First-principles data

Bi$_2$Cu$_2$O$_2$SSe (P4mm, No. 99)
functional: DFT-r2SCAN
calculated band gap: 0.72 eV
measured: BiCuOS0.5Se0.5 (alloy, P4/nmm): band gap 0.89 eV (infrared diffuse reflectance)

Co7Al (Fm-3m), +1.5% uniaxial strain along [001]
functional: PBEsol+DMFT
largest lasting moment of a d shell in the paramagnet: 0.734 μB
largest instantaneous moment of a d shell: 1.649 μB
mass enhancement of the quasiparticles: 2.109

MgAg2SiSe4 (I-42m), +1.5% uniaxial strain along [001]
functional: DFT-PBEsol
calculated band gap: 0.70 eV

GaCuBa (P4/nmm, No. 129)
functional: MACE-MPA-0 (machine-learned potential)
lowest optical phonon at the zone centre (negative if imaginary): -27.07 cm⁻¹

ordered Mg$_{0.4}$Hg$_{0.4}$Zn$_{0.2}$S (R3m, No. 160)
functional: DFT-PBEsol
bulk modulus: 61 GPa

Ba2SnNbO6 (Fm-3m), on the lattice of Ba2SnBiO6
functional: N12-SX
calculated band gap: 0.00 eV

Ge$_2$P$_3$N (P2$_1$, No. 4)
functional: PET-OMAD-S (machine-learned potential)
elastic Debye temperature: 398.6 K

BaCaN4 (C2), -3% biaxial strain in the (001) plane, other dimensions held
functional: MS-PBEl
density of states within about 0.2 eV of the Fermi level: 0.461 states/eV per atom